Calculations on B2 FeCo [Pm-3m] with r²SCAN yield a largest atomic moment of 3.09 μB, a magnetisation of 2.46 T, a size of the spin polarisation at Fermi level of 17 % and a lead of parallel spins over the best other order of 339 meV per magnetic atom. When FeCo (Pm-3m) is measured, the ordered moment is 3 μB (B2, for Fe, ordered alloy, approximate value, polarised neutron diffraction) and the saturation magnetisation is 2.433 T (wairauite).
Calculations on In8Tc(PF6)7F6 [P1] with r²SCAN (remark: the magnetic order is undecided) yield a largest atomic moment of 1.66 μB, a magnetisation of 0.02 T and a lead of parallel spins over the best other order of 0.0 meV per magnetic atom.
Calculations on MnCoP2 [Pmn21] with r²SCAN yield a largest atomic moment of 1.67 μB, a magnetisation of 0.00 T, a size of the spin polarisation at Fermi level of 0.00 % and a lead of parallel spins over the best other order of -24 meV per magnetic atom.
With r²SCAN, we obtain for V4Al5 [Fmmm] a largest atomic moment of 1.49 μB, a magnetisation of 0.00 T, a size of the spin polarisation at Fermi level of 0.00 % and a lead of parallel spins over the best other order of -56 meV per magnetic atom.
Calculations on Sc7Hg2Te2 [Imm2] with r2SCAN+rVV10 (remark: the magnetic order is undecided) yield a largest atomic moment of 0.18 μB, a magnetisation of 0.09 T, a size of the spin polarisation at Fermi level of 2 % and a lead of parallel spins over the best other order of 2 meV per magnetic atom.
With r²SCAN, we obtain for Cr5N6 [P63/mcm] a largest atomic moment of 2.24 μB, a magnetisation of 0.00 T and a lead of parallel spins over the best other order of -78 meV per magnetic atom.
With r2SCAN+D4, we obtain for Ti2SbTe2 [R-3m] a largest atomic moment of 0.46 μB, a magnetisation of 0.00 T, a size of the spin polarisation at Fermi level of 0.00 % and a lead of parallel spins over the best other order of -8 meV per magnetic atom.
With r2SCAN+rVV10, we obtain for GdCuSb2 [P4/nmm] (remark: the magnetic order is undecided) a largest atomic moment of 7.08 μB, a magnetisation of 0.00 T, a size of the spin polarisation at Fermi level of 0.00 % and a lead of parallel spins over the best other order of -3 meV per magnetic atom.
Calculations on KVSi2O6 [C2/c] with r2SCAN+U yield a largest atomic moment of 1.57 μB, a magnetisation of 0.20 T and a lead of parallel spins over the best other order of 1 meV per magnetic atom.
With r2SCAN+U+rVV10, we obtain for Sr2CuO3 [Immm] a largest atomic moment of 0.53 μB, a magnetisation of 0.00 T and a lead of parallel spins over the best other order of -171 meV per magnetic atom. As measured, it has an ordered moment of 0.06 μB (orthorhombic chain cuprate, single crystal, for Cu, muon spin rotation and neutron diffraction).
Calculations on Sr16Ni15IrO48 [P-1] with r2SCAN+U (remark: the magnetic order is undecided) yield a largest atomic moment of 0.56 μB, a magnetisation of 0.01 T and a lead of parallel spins over the best other order of 0.0 meV per magnetic atom.
With r²SCAN, we obtain for Cu3Cd2O5 [Cmmm] a largest atomic moment of 0.51 μB, a magnetisation of 0.00 T and a lead of parallel spins over the best other order of -84 meV per magnetic atom.
With r2SCAN+rVV10, we obtain for Cs8Cu16V7WSe32 [P1] (remark: the magnetic order is undecided) a largest atomic moment of 0.82 μB, a magnetisation of 0.01 T and a lead of parallel spins over the best other order of 0.0 meV per magnetic atom.
Calculations on Co5Au3 [Cmmm] with r²SCAN yield a largest atomic moment of 2.08 μB, a magnetisation of 1.06 T, a size of the spin polarisation at Fermi level of 53 % and a lead of parallel spins over the best other order of 76 meV per magnetic atom.
With r²SCAN, we obtain for PuPt5 [P6/mmm] a largest atomic moment of 4.85 μB, a magnetisation of 0.00 T, a size of the spin polarisation at Fermi level of 0.00 % and a lead of parallel spins over the best other order of -7 meV per magnetic atom.
Calculations on Hf14ZrNbO32 [P1] with r²SCAN (remark: the magnetic order is undecided) yield a largest atomic moment of 0.46 μB, a magnetisation of 0.02 T and a lead of parallel spins over the best other order of 0.0 meV per magnetic atom.